First-principles data

Calculations on NbPt₃ (I4/mmm) with r²SCAN+rVV10 yield a volume per atom of 15 Å^3/atom. When NbPt3 (P21/m) is measured, the volume is 15.35 Å³/atom (diffraction). Calculations on Pt2Te3 (R-3c) with DFT (r2SCAN) yield a volume per atom of 25 Å^3/atom. As measured, Pt2Te3 (R-3m) has a volume of 23.54 Å³/atom (diffraction). With DFT (r2SCAN), we obtain for TaW3N6 (P-31m) a volume per atom of 12 Å^3/atom. With r²SCAN+rVV10, we obtain for In₃GaP₄ (P4̄m2) a volume per atom of 24 Å^3/atom. With DFT (r2SCAN), we obtain for LiAlC (F4̄3m) a volume per atom of 10 Å^3/atom. Calculations on PbCd₂S₃ (P3̄m1) with DFT (r2SCAN) yield a volume per atom of 22 Å^3/atom. With DFT (r2SCAN), we obtain for Pd₈InB (R3̄) a volume per atom of 15 Å^3/atom. Calculations on HfNi₄Ga (F4̄3m) with DFT (r2SCAN) yield a volume per atom of 13 Å^3/atom. With hybrid DFT (HSE06), we obtain for Sr₂Al₂S₅ (Cmcm) a volume per atom of 25 Å^3/atom. With r²SCAN+rVV10, we obtain for AlZr₂Te₂ (I4/mmm) a volume per atom of 24 Å^3/atom. Calculations on Ti₂NbCd₂N₂ (R3m) with DFT (r2SCAN) yield a volume per atom of 14 Å^3/atom. With r²SCAN+rVV10, we obtain for ZnPt₁₁Sn₁₂Te₁₂ (P1) a volume per atom of 23 Å^3/atom.